tetragonal Cd4SSe2Te [P-4m2] (at 6 GPa) was studied in DFT-HSE06, where its lattice constant a equals 4.263 Å, its lattice constant c equals 11.79 Å, its density equals 5.947 g/cm³, its mean distance to the nearest neighbour equals 2.566 Å, its shortest distance from Se to its first shell of neighbours equals 2.580 Å and its longest distance from Se to its first shell of neighbours equals 2.582 Å.

Within DFT-PBEsol, rock-salt InSb [Fm-3m] is found to have a lattice constant a of 6.034 Å, a density of 7.152 g/cm³, a mean distance to the nearest neighbour of 3.017 Å and a mean distance from Sb to its 6 nearest neighbours of 3.017 Å. As measured, InSb (cubic -43m, F-43m) has a density of 5770 kg/m³.

tetragonal KTe2Tl [I4/mcm] was studied in DFT-HSE06, where its lattice constant a equals 8.758 Å, its lattice constant c equals 7.496 Å, its density equals 5.761 g/cm³, its mean distance to the nearest neighbour equals 3.096 Å and its mean distance from Tl to its 4 nearest neighbours equals 2.885 Å.

Within DFT-r2SCAN, monoclinic CdCu2GeS3Te [Cm] is found to have a lattice constant a of 8.031 Å, a lattice constant b of 7.993 Å, a lattice constant c of 6.673 Å, a density of 5.109 g/cm³, a mean distance to the nearest neighbour of 2.350 Å and a β of the conventional cell of 125.6 °.

Zn2Al [Cmcm] was studied in DFT-PBEsol, where its lattice constant a equals 7.542 Å, its lattice constant b equals 4.985 Å, its lattice constant c equals 4.927 Å, its density equals 5.656 g/cm³, its mean distance to the nearest neighbour equals 2.509 Å and its mean distance from Zn to its 12 nearest neighbours equals 2.854 Å.

Within DFT-r2SCAN, WPtAg [P4/nmm] (-2.4% biaxial strain in the (001) plane) is found to have a lattice constant a of 2.721 Å, a lattice constant c of 12.68 Å, a density of 17.21 g/cm³, a mean distance to the nearest neighbour of 2.715 Å, a shortest distance from Pt to its first shell of neighbours of 2.712 Å and a longest distance from Pt to its first shell of neighbours of 2.939 Å.

tetragonal Cu4LaRh2 [I4/mmm] was studied in DFT-r2SCAN, where its lattice constant a equals 6.386 Å, its lattice constant c equals 5.199 Å, its density equals 9.380 g/cm³ and its mean distance to the nearest neighbour equals 2.539 Å.

trigonal Al2InP2Sb [P3m1] ((0001) in-plane biaxial strain of +2.4%) was studied in DFT-r2SCAN, where its lattice constant a equals 4.197 Å, its lattice constant c equals 10.12 Å, its density equals 3.791 g/cm³, its mean distance to the nearest neighbour equals 2.496 Å, its shortest distance from In to its first shell of neighbours equals 2.552 Å and its longest distance from In to its first shell of neighbours equals 2.715 Å.

rock-salt TiN [Fm-3m] (-1.2% biaxial strain in the (111) plane) was studied in DFT-r2SCAN, where its lattice constant a equals 4.210 Å, its density equals 5.509 g/cm³, its mean distance to the nearest neighbour equals 2.105 Å, its shortest distance from Ti to its first shell of neighbours equals 2.105 Å, its longest distance from Ti to its first shell of neighbours equals 2.105 Å and its strain normal to the (111) plane equals 0.796 %. When unstrained TiN (cubic (fcc), Fm-3m) is measured, the density is 5.4 g/cm³. When unstrained TiN (cubic, Fm-3m) is measured, a = 4.24 Å (298 K).

orthorhombic O3W [Pbcm] was studied in DFT-HSE06, where its lattice constant a equals 3.905 Å, its lattice constant b equals 7.663 Å, its lattice constant c equals 7.421 Å, its density equals 6.934 g/cm³, its mean distance to the nearest neighbour equals 1.786 Å and its shortest distance from O to its first shell of neighbours equals 1.746 Å. Experimentally, O3W (P21/c) has a density of 7.16 g/cm³.

tetragonal Ca4GeSe5 [I4] was studied in DFT-HSE06, where its lattice constant a equals 9.338 Å, its lattice constant c equals 5.920 Å, its density equals 4.039 g/cm³ and its mean distance to the nearest neighbour equals 2.855 Å.

Within HSE06+D3, α-N [Pa-3] (at 3 GPa) is found to have a lattice constant a of 5.035 Å, a density of 1.458 g/cm³ and a mean distance to the nearest neighbour of 1.100 Å. Experimentally, N2 (solid, Pa-3) at ambient pressure has a density of 1.026 g/cm³ (solid at low temperature). Experimentally, N2 (α, Pa-3) at ambient pressure has a = 5.644 Å.

rhombohedral O8PbRb2Se2 [R-3m] was studied in DFT-r2SCAN, where its lattice constant a equals 5.783 Å, its lattice constant c equals 21.98 Å, its density equals 5.196 g/cm³ and its mean distance to the nearest neighbour equals 1.892 Å.

Mg3Cd3Se5Te [P3m1] was studied in DFT-r2SCAN, where its lattice constant a equals 4.332 Å, its lattice constant c equals 21.10 Å, its density equals 4.516 g/cm³ and its mean distance to the nearest neighbour equals 2.620 Å.

Within DFT-r2SCAN, monoclinic ordered PbS0.5Se0.5 [C2/m] is found to have a lattice constant a of 14.25 Å, a lattice constant b of 4.295 Å, a lattice constant c of 7.440 Å, a density of 7.780 g/cm³, a mean distance to the nearest neighbour of 3.017 Å and a β of the conventional cell of 100.0 °.

Within DFT-PBEsol, Fe2CoPd [C2/m] is found to have a lattice constant a of 5.181 Å, a lattice constant b of 7.198 Å, a lattice constant c of 2.592 Å, a density of 9.518 g/cm³, a mean distance to the nearest neighbour of 2.566 Å and a mean distance from Co to its 12 nearest neighbours of 2.576 Å.

Within DFT-r2SCAN, tetragonal Br2PSbSr4 [I-4m2] (at 1 GPa) is found to have a lattice constant a of 6.337 Å, a lattice constant c of 13.19 Å, a density of 4.157 g/cm³, a mean distance to the nearest neighbour of 3.090 Å, a shortest distance from Br to its first shell of neighbours of 3.170 Å and a longest distance from Br to its first shell of neighbours of 3.390 Å.

Bi4O4TeS [Cmmm] was studied in DFT-r2SCAN, where its lattice constant a equals 5.544 Å, its lattice constant b equals 12.46 Å, its lattice constant c equals 5.545 Å, its density equals 9.189 g/cm³ and its mean distance to the nearest neighbour equals 2.526 Å.

Within DFT-r2SCAN, orthorhombic Si2Ta3Ti [Fmm2] ((001) in-plane biaxial strain of +0.5%) is found to have a lattice constant a of 5.040 Å, a lattice constant b of 8.774 Å, a lattice constant c of 8.655 Å, a density of 11.22 g/cm³, a mean distance to the nearest neighbour of 2.594 Å and a shortest distance from Ti to its first shell of neighbours of 2.632 Å.

Within r²SCAN+rVV10, SnMgSe2 [P63mc] (+1.6% uniaxial strain along [1-100]) is found to have a lattice constant a of 4.156 Å, a lattice constant c of 15.31 Å, a density of 4.420 g/cm³, a mean distance to the nearest neighbour of 2.632 Å, a shortest distance from Mg to its first shell of neighbours of 2.541 Å and a longest distance from Mg to its first shell of neighbours of 2.640 Å.

Within DFT-r2SCAN, monoclinic OP2Zr2 [C2/m] ((100) in-plane biaxial strain of -1%) is found to have a lattice constant a of 11.59 Å, a lattice constant b of 5.183 Å, a lattice constant c of 7.038 Å, a density of 4.633 g/cm³, a mean distance to the nearest neighbour of 2.274 Å and a shortest distance from O to its first shell of neighbours of 2.047 Å.

tetragonal As2Cd [I4122] was studied in DFT-r2SCAN, where its lattice constant a equals 8.052 Å, its lattice constant c equals 4.711 Å, its density equals 5.703 g/cm³ and its mean distance to the nearest neighbour equals 2.537 Å. When it is measured, a = 7.95, c = 4.67 Å (powder, X-ray diffraction) and the density is 5.64 g/cm³ (tetragonal).

orthorhombic Ga2NSb [Pmc21] (-1.2% axial strain in the [100] direction) was studied in DFT-r2SCAN, where its lattice constant a equals 3.650 Å, its lattice constant b equals 6.651 Å, its lattice constant c equals 6.141 Å, its density equals 6.132 g/cm³, its mean distance to the nearest neighbour equals 2.159 Å and its shortest distance from Sb to its first shell of neighbours equals 2.603 Å.

hexagonal BaPt5 [P6/mmm] was studied in DFT-r2SCAN, where its lattice constant a equals 5.581 Å, its lattice constant c equals 4.311 Å, its density equals 15.89 g/cm³, its mean distance to the nearest neighbour equals 2.779 Å and its mean distance from Pt to its 6 nearest neighbours equals 2.711 Å. In experiments on BaPt5 (P6/mmm), a = 5.51, c = 4.34 Å (quoted from Pearson's handbooks) and the density is 16.21 g/cm³ (CaCu5 type, X-ray density, X-ray powder diffraction).